Calculations on monoclinic Cd2HgAsI3 (space group #6) with PBEsol+D3(BJ) yield an electron effective mass of 0.15 mₑ.
With mBEEF, we obtain for NbW3Se7Te (space group P3m1) a density of states N(E) averaged over approximately E_F ± 0.4 eV of 0.282 states/eV per atom.
Calculations on tetragonal Ta2MoNi (space group #123) with MACE-MPA-0 (machine-learned potential) yield an enthalpy of formation of -0.15 eV/atom.
With r2SCAN+D3(BJ)-ATM, we obtain for rhombohedral Sr3Ca3SnS8 (space group #166) (uniaxial strain ∥ [11-20]: -1.5%) a V/N of 25.8 Å³/atom.
Calculations on tetragonal KCd2AlS4 (space group #121) with PET-OMat-S+D3(BJ) (machine-learned potential) yield a lowest q = 0 optical phonon frequency ν_opt (minus sign if imaginary) of 68.55 cm^-1.
Calculations on W4Ru (space group I4/mmm) with r2SCAN yield a V/N of 15.5 Å³/atom.
Calculations on tetragonal silicon arsenide (SiAs) (space group #107) with HISS yield a V/N of 18.0 Å³/atom.
Experiment gives CuAlS2 (I-42d) a volume of 18.38 Å³/atom (diffraction). With r2SCAN, we obtain for tetragonal copper aluminum sulfide (CuAlS2) (space group #115) a V/N of 18.3 Å³/atom.
When C (P63/mmc) is measured, the volume is 5.66 Å³/atom (diffraction). Calculations on hexagonal diamond (carbon) with PET-OMAD-S (machine-learned potential) yield a V/N of 5.6 Å³/atom.
With r2SCAN, we obtain for tetragonal RhAg2Zn4 (space group #139) a crystallographic density D_x of 8.611 g/cm3, a mean nearest-neighbor separation of 2.672 Å, a cell length a of 5.558 Å, a c of 7.243 Å and a mean distance between the silver site and the 12 closest atoms of 2.848 Å.
With HSE06, we obtain for Ca2Rh3P (space group R-3m) an enthalpy of formation of -0.86 eV/atom.
Calculations on tetragonal Ti2NbIn (space group #123) with HSE06 yield a density of states N(E) averaged over approximately E_F ± 0.2 eV of 0.674 states/eV per atom and a mean magnitude of the group velocity on the Fermi surface of 4.290 10⁵ m/s.